Simulation summary

compound & space group & case & lab value & theory & remark & volume per atom [Å³/atom] \\
\hline
In2AlN3 & P-3m1 & - & - & r2SCAN meta-GGA & - & 11 \\
Hf2Ge & I4/mcm & +1.2% biaxial strain in the (001) plane & - & DFT (PBEsol) & - & 19 \\
Ta & Im-3m & - & volume 18.06 Å³/atom (diffraction) & DFT (PBE) & - & 18 \\
Ru2Ti3 & I4/mmm & - & - & DFT (PBE) & - & 15 \\
zinc-blende BeS & - & uniaxially strained by +1.5% along [111] & - & DFT (PBEsol) & - & 14 \\
VNb2C & P6_3/mmc & - & - & DFT-LDA & not the ground state; doubtful & 14 \\
CuAu-ordered GaAlAs2 & - & - & - & CHGNet 0.3.0 (machine-learned potential) & - & 24 \\
Al2NP & P-4m2 & - & - & PET-OMAD-S (machine-learned potential) & - & 15 \\